DFT results

With r2SCAN, we obtain for CSn2Te6 (space group C222) (pressurized to 3 GPa) a theoretical Eg^dir of 0.409 eV. With GW (G₀W₀@PBE), we obtain for AsMg3P (space group Pmm2) ((010)-plane biaxial strain: -3%) a theoretical Eg^dir of 1.582 eV. With HSE06@PBE, we obtain for Li5TaS5 (space group C2/m) a theoretical Eg^dir of 1.929 eV. With HSE06@PBE, we obtain for Mg2OsH6 (space group Fm-3m) (-1% biaxial strain in the (111) plane) a theoretical Eg^dir of 4.643 eV. With SCAN, we obtain for SSe3Sn2 (space group Pm) (uniaxial strain ε = +1.6% along [001]) (remark: doubtful: the k-points may have missed a band edge, or a crossing of bands) a theoretical Eg^dir of 1.064 eV. With r2SCAN0, we obtain for CuBiS2 (space group I-42d) a theoretical Eg^dir of 2.051 eV. Experimentally, CuBiS2 (Pnma) has a band gap of 1.65 eV. With PBE, we obtain for AlCu2InS4 (space group I-4) ((001)-plane biaxial strain: +2%) a theoretical Eg^dir of 0.634 eV. Calculations on tungsten(IV) sulfide (space group P6_3/mmc) (uniaxial strain ε = +3% along [11-20]) with r2SCAN yield a theoretical Eg^dir of 1.784 eV. As measured, unstrained WS2 (P63/mmc) has a smallest direct gap of 1.97 eV (spectroscopic ellipsometry). Calculations on disodium telluride (space group P6_3/mmc) with HSE06@PBE yield a theoretical Eg^dir of 1.645 eV. With PBE+D3, we obtain for Br6Cs2PbSn (space group P4/mmm) ((110)-plane biaxial strain: +1.2%) a theoretical Eg^dir of 1.213 eV. Calculations on Ba2SnTiO6 (space group P4/mmm) (+1.5% biaxial strain in the (001) plane) with PBE yield a theoretical Eg^dir of 2.396 eV. Calculations on NaMnAs (space group P4/nmm) with revPBE yield a theoretical Eg^dir of 0.644 eV.